Simulation summary

NbSiC<sub>2</sub> in P6<sub>3</sub>mc, #186, P dopant on a C site (next to 3 Nb and 1 Si), 1 out of 16 by LDA -> lattice constant a 3.164 Å, lattice constant c 11.24 Å, mean distance from the doped site to its 4 nearest neighbours 2.344 Å, change in volume per atom 2.194 %
MoWN<sub>2</sub> in P6<sub>3</sub>/mmc, #194, neutral vacant Mo site, supercell of 32 atoms by PBEsol -> mean outward shift of the defect site's first shell of neighbours 0.020 Å, largest shift of a host atom 0.155 Å
(11-20) RhLi surface in P-6m2, #187, film 3.9 angstroms in thickness by PBEsol -> work function 3.57 eV
IrMn in P4/mmm, (110) surface, 9.2 Å film by LDA (remark: doubtful) -> density of states within about 0.2 eV of the Fermi level 1.160 states/eV per atom, spin polarisation near the Fermi level -1.27 %, largest spin moment on one atom 3.181 μB
Mg<sub>2</sub>CaAs<sub>2</sub> in P-3m1, #164 by PBE -> lattice constant a 4.378 Å, lattice constant c 7.146 Å [observed: a = 4.34, c = 7.13 Å (Al2CaSi2 type, X-ray diffraction)]
(010) monoclinic KO<sub>3</sub>Cl surface in P2<sub>1</sub>/m, #11, film 8.4 angstroms in thickness by PBE0@PBE -> theoretical band gap 7.46 eV [observed: bulk KO3Cl (P21/m): band gap = 8.0 eV (reflection and photoemission yield spectra)]
(11-20) SnPb<sub>4</sub>Se<sub>4</sub>Te surface in R3m, #160, film 6.5 angstroms in thickness by PBE (remark: doubtful: it includes the strain energy of another functional's geometry) -> surface energy 0.40 J/m²
(100) NbTiO<sub>4</sub> surface in P-42<sub>1</sub>m, #113, film 4.7 angstroms in thickness by LDA -> mean distance to the nearest neighbour 1.846 Å, distance between the film's outermost nuclei 4.478 Å, shortest distance between two atoms 1.843 Å